stannite Cu2HgSnTe4 by r2SCAN (remark: doubtful) -> lattice thermal conductivity at room temperature, averaged over x, y and z 2.487 W/m-K, lattice thermal conductivity perpendicular to the c axis at room temperature 2.681 W/m-K, isotropic average of the lattice thermal conductivity tensor at room temperature in the absence of isotopic disorder 2.508 W/m-K [experiment: thermal conductivity = 1.1 W/(m K) (295 K, less the electrons' part, lattice part)]
K1 Na2 Sb1 in Fm-3m, -0.8% (001) biaxial strain by PET-MAD-S 1.6 (machine-learned potential) -> lattice thermal conductivity at room temperature, averaged over x, y and z 1.631 W/m-K, lattice thermal conductivity perpendicular to the c axis at room temperature 1.653 W/m-K, c-axis lattice thermal conductivity at room temperature 1.588 W/m-K, isotropic average of the lattice thermal conductivity tensor at room temperature in the absence of isotopic disorder 1.634 W/m-K
Si1 Sn1 in P-6m2 by PET-OMAD-S (machine-learned potential) -> lattice thermal conductivity at room temperature, averaged over x, y and z 31.46 W/m-K, lattice thermal conductivity perpendicular to the c axis at room temperature 34.09 W/m-K, c-axis lattice thermal conductivity at room temperature 26.19 W/m-K, isotropic average of the lattice thermal conductivity tensor at room temperature in the absence of isotopic disorder 35.51 W/m-K
Ir1 Sb1 Te1 in P213 by PET-MAD-S 1.6 (machine-learned potential) -> lattice thermal conductivity at room temperature, averaged over x, y and z 16.91 W/m-K, isotropic average of the lattice thermal conductivity tensor at room temperature in the absence of isotopic disorder 17.39 W/m-K
Al4P2AsSb in R3m, +1.5% biaxial strain in the (0001) plane by PET-OMAD-S (machine-learned potential) -> lattice thermal conductivity at room temperature, averaged over x, y and z 21.52 W/m-K, lattice thermal conductivity perpendicular to the c axis at room temperature 27.48 W/m-K, isotropic average of the lattice thermal conductivity tensor at room temperature in the absence of isotopic disorder 21.65 W/m-K
Ge1 O4 Ti1 in I-4m2, -1.2% (001) biaxial strain by PET-OMAD-S+D3(BJ) (machine-learned potential) -> lattice thermal conductivity at room temperature, averaged over x, y and z 18.00 W/m-K, lattice thermal conductivity perpendicular to the c axis at room temperature 20.89 W/m-K, c-axis lattice thermal conductivity at room temperature 12.23 W/m-K, isotropic average of the lattice thermal conductivity tensor at room temperature in the absence of isotopic disorder 18.26 W/m-K
barium zincate in Cmcm, +1% (010) biaxial strain by PET-OMAD-S (machine-learned potential) -> lattice thermal conductivity at room temperature, averaged over x, y and z 3.477 W/m-K, isotropic average of the lattice thermal conductivity tensor at room temperature in the absence of isotopic disorder 3.494 W/m-K
w-boron arsenide by PBEsol -> lattice thermal conductivity at room temperature, averaged over x, y and z 928.8 W/m-K, lattice thermal conductivity perpendicular to the c axis at room temperature 991.2 W/m-K, c-axis lattice thermal conductivity at room temperature 804.0 W/m-K, isotropic average of the lattice thermal conductivity tensor at room temperature in the absence of isotopic disorder 1054 W/m-K [experiment: BAs (F-43m): thermal conductivity = 1320 W/(m K) (295 K); BAs (cubic, F-43m): thermal conductivity = 1300 W/(m K); BAs (zincblende, F-43m): thermal conductivity = 11.4 W/(cm K)]
half-Heusler TiCoAs, pressurized to 4 GPa by PET-OMat-S+D3(BJ) (machine-learned potential) -> lattice thermal conductivity at room temperature, averaged over x, y and z 35.60 W/m-K, isotropic average of the lattice thermal conductivity tensor at room temperature in the absence of isotopic disorder 36.38 W/m-K
2H-aluminum phosphide, -1.6% (0001) biaxial strain by PET-OMat-S (machine-learned potential) -> lattice thermal conductivity at room temperature, averaged over x, y and z 79.34 W/m-K, lattice thermal conductivity perpendicular to the c axis at room temperature 79.95 W/m-K, c-axis lattice thermal conductivity at room temperature 78.13 W/m-K, isotropic average of the lattice thermal conductivity tensor at room temperature in the absence of isotopic disorder 79.34 W/m-K [experiment: unstrained AlP (cubic, F-43m): thermal conductivity = 92 W/(m K); unstrained AlP (zincblende, F-43m): thermal conductivity = 90 W/(m K) (298 K), thermal conductivity = 0.9 W/(cm K)]
Al2 As1 B1 P2 in P3m1, -1.5% (10-10) biaxial strain by PET-MAD-S 1.6+D3(BJ) (machine-learned potential) -> lattice thermal conductivity at room temperature, averaged over x, y and z 61.61 W/m-K, lattice thermal conductivity perpendicular to the c axis at room temperature 66.09 W/m-K, c-axis lattice thermal conductivity at room temperature 52.64 W/m-K, isotropic average of the lattice thermal conductivity tensor at room temperature in the absence of isotopic disorder 62.03 W/m-K
Mg1 O3 Zn2 in Imm2 by r2SCAN -> lattice thermal conductivity at room temperature, averaged over x, y and z 33.22 W/m-K, isotropic average of the lattice thermal conductivity tensor at room temperature in the absence of isotopic disorder 35.81 W/m-K